DFT results

DFT-PBEsol predicts that ZrNbW4Cr2N4 (I4mm, No. 107) has a ΔEf of -0.65 eV atom⁻¹. DFT-PBEsol gives CoPd2GeSb7 (P1, No. 1) a ΔEf of -0.15 eV atom⁻¹. DFT (LDA) predicts that ordered In0.375Ga0.125Al0.5Sb0.375As0.625 (Pm, No. 6) (remark: doubtful: it includes the strain energy of another functional's geometry) has a ΔEf of -0.23 eV atom⁻¹. DFT-PBEsol predicts that Ba2TaS2Se2 (I4/mmm, No. 139) has a ΔEf of -1.67 eV atom⁻¹. mBEEF gives WFeIr2 (I4/mmm, No. 139) (remark: doubtful: it includes the strain energy of another functional's geometry) a ΔEf of -0.28 eV atom⁻¹. r2SCAN+D3(BJ) predicts that ZrSe2I2 (P-1) has a ΔEf of -1.19 eV atom⁻¹. DFT-HSE06 gives BeZnTe2 (I-42d, No. 122) a ΔEf of -0.55 eV atom⁻¹. DFT-HSE06 gives Li2UF8 (I4/mmm, No. 139) a ΔEf of -3.23 eV atom⁻¹. DFT-HSE06 predicts that W7Mo5 (C2/m, No. 12) (remark: doubtful: it includes the strain energy of another functional's geometry) has a ΔEf of 0.00 eV atom⁻¹. DFT-PBEsol predicts that BaNi2Zn3 (Cmcm, No. 63) has a ΔEf of -0.23 eV atom⁻¹. r2SCAN+rVV10 gives a 2D slab of ordered GeS0.5Se0.5 (P21/c, No. 14) (1L) (remark: doubtful: it relaxed to a cell whose proportions differ from the given one's by over 8%) a ΔEf of -0.14 eV atom⁻¹. MS-B86bl predicts that TiV2Ir (F-43m, No. 216) (remark: doubtful: it includes the strain energy of another functional's geometry) has a ΔEf of -0.53 eV atom⁻¹. DFT (LDA) predicts that a sheet of W2SeTe3 (P21/m) (1 layer) (remark: doubtful: it includes the strain energy of another functional's geometry) has a ΔEf of -0.16 eV atom⁻¹. PET-MAD-S 1.6 (machine-learned potential) gives In2Sn7 (P-31m) a ΔEf of 0.18 eV atom⁻¹. DFT-HSE06 predicts that La3Pd3Ge (Imm2, No. 44) (remark: doubtful: it includes the strain energy of another functional's geometry) has a ΔEf of -0.98 eV atom⁻¹. DFT-PBEsol predicts that TbNi2P2 (I4/mmm, No. 139) has a ΔEf of -1.13 eV atom⁻¹. DFT-HSE06 gives MgHg2Te3 (Imm2) a ΔEf of -0.52 eV atom⁻¹. DFT-HSE06 predicts that cesium hexafluoroplatinate(IV) (Cs2PtF6) (P-3m1, No. 164) has a ΔEf of -2.28 eV atom⁻¹. rev-vdW-DF2 predicts that AgPbI3 (Cmc21) has a ΔEf of -0.70 eV atom⁻¹. DFT (LDA) gives Ti3Cu2AgS8 (R-3m, No. 166) a ΔEf of -1.03 eV atom⁻¹. GAM gives Hf3Ti2In3 (P63/mcm, No. 193) (remark: doubtful: it includes the strain energy of another functional's geometry) a ΔEf of -0.09 eV atom⁻¹. DFT-r2SCAN gives V5InBC (Imm2, No. 44) a ΔEf of -0.31 eV atom⁻¹. DFT (LDA) predicts that bismuth selenoiodide (BiSeI) (Pnma, No. 62) (remark: doubtful: it includes the strain energy of another functional's geometry) has a ΔEf of -0.53 eV atom⁻¹. In the lab, BiSeI (Pnma) shows a formation enthalpy of -102.7 kJ/mol, or -0.3548 eV/atom (powder, 298 K, EMF of concentration cells). DFT-PBEsol gives Ag2CdSiSe2Te2 (C2) a ΔEf of -0.21 eV atom⁻¹.